According to evGW@r²SCAN, YBiCu2Te4 in P2/m has a theoretical band gap of 1.71 eV. According to r²SCAN, PbHfO3 in Ima2 (+4.5% [001]/[010] shear strain) has a theoretical band gap of 2.17 eV. In experiments on unstrained PbHfO3 (perovskite, Pbam), the band gap is 3.4 eV (optical measurement). According to PET-OMat-S (machine-learned potential), ordered Ba0.5Ca0.5O in P4/nmm (remark: without LO-TO splitting) has a highest-frequency Γ mode without LO–TO splitting of 461 cm-1. According to TASK, Cs4Mg2Cd2Sb3P in Fmm2 (at 1.5 GPa) has a theoretical band gap of 1.35 eV. At the TM level, HfTiSnS6 in R-3 (ordered, space group R-3, 0% unlike pairs) (remark: doubtful: it includes the strain energy of another functional's geometry) shows a heat of formation of -1.15 eV/atom. At the GGA-PBEsol level, Cr8Co in I4/mmm (-1.2% [100] uniaxial strain) shows a D(E) averaged from about 0.2 eV below to about 0.2 eV above E_F of 0.996 states/eV per atom, a near-E_F spin polarization of 13.39 %, a maximum spin magnetic moment on a single atom of 1.279 Bohr magnetons, an energy difference ΔE with respect to the unstrained lattice of 1.830 meV per atom and a uniaxial stress (tension positive) of -4.338 GPa. According to SCAN+rVV10, Hf3Mn2Pd in P4/mmm ((110) biaxial strain, ε = -1%) has a D(E) averaged from about 0.2 eV below to about 0.2 eV above E_F of 0.272 states/eV per atom. According to MACE-MPA-0 (machine-learned potential), Cu2GaVS4 in I-4 has a heat of formation of -0.55 eV/atom. At the rev-vdW-DF2 level, ordered Hf0.25Ti0.75Se2 in C2/m (remark: doubtful: the average over energy may be far from the value at the Fermi level itself, and can even change the other way) shows a D(E) averaged from about 0.4 eV below to about 0.4 eV above E_F of 0.287 states/eV per atom. At the GGA-PBEsol level, BaCu2O4 in I41/a (remark: doubtful) shows an electron band mass of 5.73 m₀. According to r²SCAN, Mn3Co4Ge in Cmcm has a heat of formation of -0.23 eV/atom. According to r²SCAN+rVV10, W2Mo2Se3Te5 in P3m1 has a heat of formation of -0.34 eV/atom. At the PET-OMat-S (machine-learned potential) level, Ti3Au5 in P4/mmm shows a bulk modulus of 144 GPa. At the PET-OMat-S (machine-learned potential) level, NbMoSiC3 in P3m1 shows a G_VRH of 60.88 GPa, a modulus of elasticity (Hill average) of 165.4 GPa, a C11 of 295.7 GPa, a C12 of 149.0 GPa, a C13 of 151.9 GPa and a C33 of 259.1 GPa. At the PET-OMat-S (machine-learned potential) level, A15 Nb3Ge in Pm-3n shows a longitudinal sound speed in the polycrystalline material of 5.383 km s⁻¹, a transverse wave speed c_T in a polycrystalline solid of 2.727 km s⁻¹ and an elastic Debye temperature θ_D of 352.0 K. Measurements on it find a longitudinal speed of sound of 5.78 km/s (300 K), a transverse speed of sound of 2.9 km/s (300 K) and a Debye temperature of 302 K (calorimetric, crystalline, low-temperature limit). At the GGA-PBEsol level, Ir2CoNiAl4 in P4/mmm shows a reflectance at 589 nm of 46.42 %, a n at 589 nm of 2.689, an Im(ñ) at 589 nm of 2.543, a n at 193 nm of 2.436 and an Im(ñ) at 193 nm of 1.953.